At the optB86b-vdW level, LiSe2V (#166) shows a density of states at the Fermi level of 1.471 states/eV per atom, a mean Fermi velocity of 0.866 10⁵ m/s, a spin polarisation near the Fermi level of 100 % and a largest spin moment on one atom of 1.910 μB. At the GGA-PBE level, Ca2NbSe6Ti (#164) shows a density of states at the Fermi level of 0.167 states/eV per atom. At the GGA-PBEsol level, Mn2NiSn (#40) shows a density of states at the Fermi level of 0.834 states/eV per atom, a spin polarisation near the Fermi level of -9.79 % and a largest spin moment on one atom of 2.769 μB. At the GGA-PBE level, NbSSe (#160) shows a density of states at the Fermi level of 0.919 states/eV per atom and a mean Fermi velocity of 2.465 10⁵ m/s. According to GGA-PBE, HfNbNi2 (#123) (at 9 GPa) has a density of states at the Fermi level of 1.014 states/eV per atom. According to GGA-PBEsol, LaYPt4Ga4 (P4mm) (at 16 GPa) (remark: doubtful) has a density of states at the Fermi level of 0.551 states/eV per atom. In the lab, Co (Fm-3m) shows a Young's modulus of 199.7 GPa (β (fcc), 298 K) and a C11 of 225 GPa (298 K). In the lab, Co (P63/mmc) shows a shear modulus of 74.82 GPa (polycrystal, 298 K). At the optB86b-vdW level, cobalt metal (#225) shows a density of states at the Fermi level of 1.215 states/eV per atom, a mean Fermi velocity of 3.673 10⁵ m/s, a spin polarisation near the Fermi level of -76.27 %, a shear modulus (Hill average) of 108.7 GPa, a Young's modulus (Hill average) of 281.4 GPa and an elastic constant C11 of 313.5 GPa. According to GGA-PBE, indium(II) sulfide (#225) has a density of states at the Fermi level of 0.527 states/eV per atom and a mean Fermi velocity of 7.452 10⁵ m/s. According to DFT-LDA, a 2D sheet of SSeTi has a density of states at the Fermi level of 0.350 states/eV per atom. According to rev-vdW-DF2, iridium(IV) selenide (#164) has a density of states at the Fermi level of 0.659 states/eV per atom and a mean Fermi velocity of 4.094 10⁵ m/s. Experiment gives Cu (Fm-3m) a shear modulus of 48.3 GPa (fcc), a Young's modulus of 117 GPa (bulk material), a C11 of 168.4 GPa (single crystal, 300 K) and a C12 of 123 GPa (fcc, single crystal, 298 K). At the optB86b-vdW level, fcc copper shows a density of states at the Fermi level of 0.298 states/eV per atom, a mean Fermi velocity of 11.09 10⁵ m/s, a shear modulus (Hill average) of 53.44 GPa, a Young's modulus (Hill average) of 143.3 GPa, an elastic constant C11 of 187.1 GPa and an elastic constant C12 of 132.2 GPa. At the GGA-PBEsol level, Bi2O5 (#65) shows a density of states at the Fermi level of 0.395 states/eV per atom. At the r²SCAN level, BiNbO6Pb2 (#123) shows a density of states at the Fermi level of 0.192 states/eV per atom. At the GGA-PBE level, GePdPtSi (#6) (at 10 GPa) shows a density of states at the Fermi level of 0.243 states/eV per atom. According to GGA-PBEsol, NiPdSi2 (#4) (at 12 GPa) has a density of states at the Fermi level of 0.233 states/eV per atom. At the r²SCAN level, CuInSb2Zn (#47) (at 3 GPa) (remark: doubtful) shows a density of states at the Fermi level of 0.431 states/eV per atom. According to r2SCAN+rVV10, MoNbS2Se2 (#156) has a density of states at the Fermi level of 0.474 states/eV per atom. According to r²SCAN, GeTa (#194) (remark: doubtful) has a density of states at the Fermi level of 0.841 states/eV per atom and a mean Fermi velocity of 3.913 10⁵ m/s. According to GGA-PBEsol, As2Co2La (#139) (biaxial ε∥ = +3%, (001) plane) has a density of states at the Fermi level of 0.451 states/eV per atom, a spin polarisation near the Fermi level of -6.19 %, a largest spin moment on one atom of 0.861 μB and a mean in-plane stress, positive in tension of 5.556 GPa. At the LAK level, D03 TaW3 shows a density of states at the Fermi level of 0.376 states/eV per atom and a mean Fermi velocity of 7.426 10⁵ m/s. At the BLYP level, BaNb2O6Sr (#123) (biaxial ε∥ = -2.25%, (001) plane) shows a density of states at the Fermi level of 0.261 states/eV per atom. According to SCAN, Ba2NbO6Zr (#123) (biaxial ε∥ = -4.5%, (100) plane) has a density of states at the Fermi level of 0.183 states/eV per atom. According to GGA-PBE, CoSb6Te2 (#189) (lattice fixed to that of CoAs6Te2) (remark: doubtful) has a density of states at the Fermi level of 0.747 states/eV per atom. According to r²SCAN, GeNbSi3Ti (#5) (+0.5% axial strain in the [100] direction) has a density of states at the Fermi level of 0.240 states/eV per atom.